Computed values

[MS1] MgAu2Sn (space group P4/mmm): calculated bandgap = 0.00 eV
[LDA (VWN)] Y2RuP (space group Amm2): calculated bandgap = 0.00 eV
[HSEsol] Ba2BiTaO6 (space group C2/m): calculated bandgap = 3.46 eV [experiment: Ba2BiTaO6 (R-3): band gap 3.2 eV (film, 40 nm, optical absorption)]
[DFT-HSE06] Cs3Ag2Br (space group P4/mmm): calculated bandgap = 0.41 eV